CoRuSi2 [P4/mmm, tetragonal] / PET-OMat-S (machine-learned potential) / elastic stiffness coefficient c44 87.87 GPa / Poisson's ratio from the Hill-averaged bulk and shear moduli 0.319 / polycrystalline P-wave velocity 6.729 km/s / transverse sound velocity vt of the polycrystalline aggregate 3.471 km/s / Debye temperature from elastic constants 508.8 K
ordered Hf0.5Zr0.5O2 [R-3m, rhombohedral] / PBEsol / atomic volume 10.7 A^3/atom
KCrSb4 [Pnma, orthorhombic] / PBE / magnetic moment per atom 0.48 Bohr magnetons per atom
Mg2CdZn3Te6 [P3m1, trigonal] / MACE-MPA-0 (machine-learned potential) (remark: without LO-TO splitting) / maximum zone-center phonon frequency (no LO-TO splitting) 264 cm-1
cubic CsSnBr3 [Pm-3m] / GW (G₀W₀@PBE) / calculated Eg^dir 1.385 eV
PbSiC2 [R3m, rhombohedral] / HSE06@PBE / calculated band gap Eg 1.25 eV
cubic SrTiO3 [Pm-3m], +0.75% biaxial strain in the (111) plane / PET-OMAD-S (machine-learned potential) / atomic volume 11.9 A^3/atom; vs observed: unstrained SrTiO3 (Pm-3m): volume 11.85 Å³/atom (diffraction)
Ti2Nb2CN3 [I4/mmm, tetragonal] / LDA / electronic DOS in a window of about ±0.2 eV centered on the Fermi energy 0.407 states/eV per atom
Pb3ZrHf2O9 [Cmmm, orthorhombic] / SevenNet-0 (machine-learned potential) / lowest zone-centre optic mode frequency (negative when imaginary) -126.8 cm-1
TiMoRu2 [P4/mmm] / r2SCAN / electronic DOS in a window of about ±0.2 eV centered on the Fermi energy 0.700 states/eV per atom / average band velocity magnitude at EF 4.589 10⁵ m/s
ordered MoSe0.5Te1.5 [P-3m1, trigonal], P-3m1-ordered, unlike-pair fraction 20% / LDA / elastic stiffness coefficient c44 20.09 GPa / Poisson's ratio from the Hill-averaged bulk and shear moduli 0.208
ScInGa2O6 [R3, rhombohedral] / MACE-MPA-0 (machine-learned potential) / atomic volume 11.2 A^3/atom
MnTi2SnO6 [R3, rhombohedral] / PBE / magnetic moment per atom 0.50 Bohr magnetons per atom
Ti2CS2 [I4/mmm, tetragonal] / PBE+D3(BJ) / atomic volume 16.6 A^3/atom
Pd2RuPtSi8 [Pmm2] / PBEsol / electronic DOS in a window of about ±0.4 eV centered on the Fermi energy 0.233 states/eV per atom
ordered Hf0.5Zr0.5SnS4 [C2/m, monoclinic], -0.5% uniaxial deformation along [010] / r2SCAN / directional harmonic mean hole mass ⟨1/mh*⟩⁻¹ 0.715 mₑ / E_strained − E_unstrained 0.161 meV/atom / stress along the uniaxial loading direction (positive for tension) -0.373 GPa